We ran DFT-r2SCAN on Ba₄Mg₂O₃N₂ [No. 164] and found that its magnetization M is 0.00 Bohr magnetons per atom.
When WBeB [No. 194] is calculated with DFT-PBE, the ΔEf is -0.28 eV atom⁻¹.
When Bi2Ni5O12 [C2/m] is calculated with r²SCAN+rVV10, the crystal density is 6.90 g/cm^3.
We ran DFT-r2SCAN on BaCaFeN₂ [No. 12] and found that its magnetization M is 0.00 Bohr magnetons per atom.
When hexagonal Mg₂Ni [No. 180] is calculated with DFT-r2SCAN, the volume per atom is 16.7 A^3/atom. When it is measured, the volume is 17.17 Å³/atom (diffraction).
We ran a test of r²SCAN+U's magnetic order (no splitting calculated) on CrOsO₄ [No. 18] and found that its HSE06 mean altermagnetic band splitting is 0.000 eV.
When Cr₂VO₅ [No. 2] is calculated with PBE+U, the crystal density is 4.72 g/cm^3.
When SrCaFeF₆ [No. 44] is calculated with DFT-r2SCAN, the maximum local moment m_max is 3.59 μB, the μ0M is 0.00 T and the energy gain of the FM state over the most stable alternative spin configuration is -1 meV per magnetic atom.
When GdYSeS [R3m] is calculated with DFT-r2SCAN, the ΔEf is -2.15 eV atom⁻¹.
We ran DFT-HSE06 on InNb(PO4)2 [C2/m] and found that its calculated Eg^dir is 2.78 eV.
When double perovskite Ca₂LuTaO₆ is calculated with DFT-r2SCAN, the magnetization M is 0.00 Bohr magnetons per atom.
We ran r²SCAN+U on RbCrCl₄ [No. 123] and found that its ΔEf is -1.57 eV atom⁻¹.
When Be₇Se₄S₃ [No. 173] is calculated with HSEsol, the magnetization M is 0.00 Bohr magnetons per atom.
We ran r²SCAN+rVV10 on Ag₂SrO₂ [No. 141] and found that its G is 25 GPa and its Young's modulus of elasticity is 69 GPa.
When lutetium oxychloride (LuOCl) [No. 129] is calculated with DFT-r2SCAN, the volume per atom is 16.3 A^3/atom.
We ran DFT-r2SCAN on NaGeO(AsO₄) [No. 15] and found that its volume per atom is 11.1 A^3/atom.
We ran r²SCAN+U on NaMnO₃ [No. 148] and found that its magnetization M is 0.40 Bohr magnetons per atom.
When rutile-type cobalt(II) fluoride is calculated with r²SCAN+U, the maximum altermagnetic spin splitting is 0.40 eV, the mean altermagnetic spin-splitting energy ⟨ΔE⟩ is 0.043 eV and the energy by which the lowest altermagnetic ordering is favored over its best non-AM competitor is 2.0 meV per magnetic atom.
When HfONH [No. 62] (gap: HSE06, wavelength: 589, thickness: 500) is calculated with an independent-particle absorption spectrum (r²SCAN+D4, shifted to HSE06's gap), the calculated absorption onset offset E_onset − Eg is 0.22 eV, the polarization-dependent absorption edge shift is 0.15 eV, the absorption coefficient at 589 nm is 0.00 per μm, the photovoltaic efficiency limit for an absorber thickness of 500 nm is 0.0 %, the refractive index at 589 nm is 2.25 and the birefringence at 589 nm is 0.077.
We ran r²SCAN+U on KCoO₂ [No. 14] and found that its volume per atom is 16.3 A^3/atom. In the lab, KCoO2 (P4/nmm) shows a volume of 14.36 Å³/atom (diffraction).
When HfFeP [No. 62] (no spin) is calculated with DFT-r2SCAN, the volume per atom is 13.4 A^3/atom.
We ran r²SCAN+U on MnHfF₆ [No. 225] and found that its maximum local moment m_max is 4.29 μB, its μ0M is 0.00 T and its energy gain of the FM state over the most stable alternative spin configuration is -1 meV per magnetic atom.
We ran DFT-r2SCAN on EuIr3B [Fd-3m] and found that its ΔEf is -0.02 eV atom⁻¹.
We ran r²SCAN+rVV10 on VS₂I₂ [No. 2] and found that its current spin polarization along the optimal direction is 0.0 %, its maximum altermagnetic spin splitting is 0.00 eV and its mean altermagnetic spin-splitting energy ⟨ΔE⟩ is 0.000 eV.
When W₂Re₄C₃ [No. 60] is calculated with DFT-r2SCAN, the G is 130 GPa and the Young's modulus of elasticity is 348 GPa.
We ran DFT-r2SCAN on BiRuTcO6 [P312] and found that its crystal density is 7.24 g/cm^3, its energy relative to competing phases is 46 meV atom⁻¹ and its cohesive energy of the solid is 4.90 eV atom⁻¹.
We ran DFT-PBE on half-Heusler copper manganese antimonide and found that its volume per atom is 18.8 A^3/atom.
We ran DFT-r2SCAN on Ce3Cu3Ge2Si [P-62m] and found that its maximum local moment m_max is 0.92 μB and its Fermi-level spin polarization magnitude is 79 %.
When NbZn [No. 129] is calculated with DFT-r2SCAN, the crystal density is 7.88 g/cm^3, the cohesive energy of the solid is 3.85 eV atom⁻¹ and the DOS at the Fermi level is 0.90 per eV per atom.
When LiCu3HfS4 [P-43m] is calculated with DD-r²SCANH with spin-orbit coupling, the calculated bandgap energy is 3.51 eV.
When TlSnS₂ [No. 164] is calculated with DFT-PBEsol, the ΔEf is -0.40 eV atom⁻¹.
We ran r²SCAN+rVV10 on RbPtHg3 [P63/mmc] and found that its ΔEf is -0.18 eV atom⁻¹.